DFT results

At the HSEsol level, a neutral Hf vacancy (8-fold site) in a sheet of Hf₃Se₂ (20 atoms/cell) (remark: doubtful: this k-mesh is coarse for a metal) shows a work function of 4.37 eV. According to GGA-PBEsol, the (001) surface of NiAu2Zn2 (space group C2/m) (10.6 Å film) has a surface energy of 0.95 J/m2. At the GGA-PBEsol level, a Li dopant on an Al site in trigonal Co₂AlSi₂ (space group P-3m1, no. 164) (1 out of 6) shows a substitution energy of 1.04 eV. At the HSE level, tetragonal PtPdAgGa (space group P4mm, no. 99) shows a density of states within about 0.4 eV of the Fermi level of 0.220 states/eV per atom, a shear modulus (Hill average) of 52.18 GPa, a Young's modulus (Hill average) of 140.2 GPa, an elastic constant C11 of 227.9 GPa, an elastic constant C12 of 103.1 GPa and an elastic constant C13 of 123.8 GPa. At the r²SCAN level, a Co dopant on a Ni site in hexagonal Hf₃PdNi₂Al₃ (space group P-62m, no. 189) (25% Co-doped) shows a density of states within about 0.4 eV of the Fermi level of 0.404 states/eV per atom. According to r²SCAN, neutral Cu in an interstitial position in orthorhombic BaMo₂F₈ (space group Immm, no. 71) (33 atoms/cell) (remark: not the ground state) has a calculated widest gap near the Fermi level of 1.372 eV and a calculated gap between filled and empty levels of 1.372 eV. At the HSE12s level, Na substituting for Sr in SrPt4Ga2Al (space group R-3m) (1 in 4) shows a density of states within about 0.4 eV of the Fermi level of 0.308 states/eV per atom. At the sX-LDA level, a S dopant on a Te site in trigonal PbGeTeO₆ (space group P312, no. 149) (1 out of 6) shows a calculated widest gap near the Fermi level of 3.276 eV and a calculated gap between filled and empty levels of 3.276 eV. According to GAM, a neutral Co vacancy (6-fold site) in tetragonal Co₅NiS₈ (space group I-4m2, no. 119) (supercell size: 28 atoms, reference: pure elements) has a formation energy of 1.47 eV. At the HSE12s level, the (11-20) face of trigonal NaRhS₂ (space group P-3m1, no. 164) (slab thickness = 10.8 Å) shows an electron affinity of 4.03 eV. At the DFT-LDA level, monoclinic ordered InP₀.₆Sb₀.₄ (space group C2, no. 5) (remark: doubtful: it includes the strain energy of another functional's geometry) shows a formation energy of -0.14 eV/atom. According to r2SCAN+rVV10, W substituting for Ge (site 2 of 3) in CaGe2O5 (space group P-1) (1 in 12) has a net spin moment of the cell of 2 μB and a largest spin moment on one atom of 0.991 μB. At the optB88-vdW level, a neutral Au vacancy (next to 7 Au, 1 Ba and 6 Pd) in monoclinic BaPd₅Au₇ (space group C2, no. 5) (supercell size: 26 atoms, reference: pure elements) (remark: doubtful: it includes the strain energy of another functional's geometry) shows a formation energy of 0.93 eV. According to HSE, the (001) face of orthorhombic Fe₃Ni₂ (space group Pmna, no. 53) (slab thickness = 11.3 Å) (remark: doubtful: it includes the strain energy of another functional's geometry) has a surface energy of 1.76 J/m2. At the r2SCAN+SOC level, the (100) face of tetragonal Hf₂NiZnN (space group P4/nmm, no. 129) (slab thickness = 10.2 Å) (remark: doubtful: it includes the strain energy of another functional's geometry) shows a surface energy of 1.76 J/m2. At the r²SCAN level, In3Au6BiSb2 (space group Cm) shows a mean distance from Sb to its 7 nearest neighbours of 2.950 Å and a mean distance from Bi to its 7 nearest neighbours of 3.028 Å. At the r2SCAN+SOC level, a Ca dopant on an Y site in tetragonal YScCu₂O₂Se₂ (space group P4mm, no. 99) (1 out of 4) shows a substitution energy of 1.51 eV. At the GW (G0W0 from r2SCAN) level, the (010) face of orthorhombic LiSrAs (space group Pnma, no. 62) (slab thickness = 9.0 Å) shows a calculated band gap of 2.04 eV. According to PET-OMat-S (machine-learned potential), triclinic AuCuSn₃ (space group P-1, no. 2) has a lowest optical phonon at the zone centre (negative if imaginary) of 25.10 cm⁻¹. At the HSE level, a Hf dopant on a Zr site (8-fold site) in hexagonal Zr₅CuSb₃ (space group P6₃/mcm, no. 193) (1 out of 20) shows a substitution energy of 0.44 eV. At the r2SCAN+rVV10 level, the (100) face of orthorhombic Co₃Ni (space group Pmmn, no. 59) (slab thickness = 11.9 Å) shows a surface energy of 2.68 J/m2. At the GGA-PBEsol level, a neutral Y vacancy in tetragonal YZnSbO (space group P4/nmm, no. 129) (supercell size: 32 atoms, reference: pure elements) shows a formation energy of 4.61 eV. According to MS0, Zn substituting for Ag in AgNCO (space group Cmcm) (8.33% Zn) has a calculated widest gap near the Fermi level of 1.684 eV and a calculated gap between filled and empty levels of 0.000 eV. In experiments on undoped AgNCO (Cmcm), the optical gap is 4.0 eV (optical). According to GGA-PBEsol, monoclinic Zn₂ZrTi₂SnO₁₀ (space group Cm, no. 8) has a transverse speed of sound in a polycrystal of 3.209 km/s and an elastic Debye temperature of 465.5 K.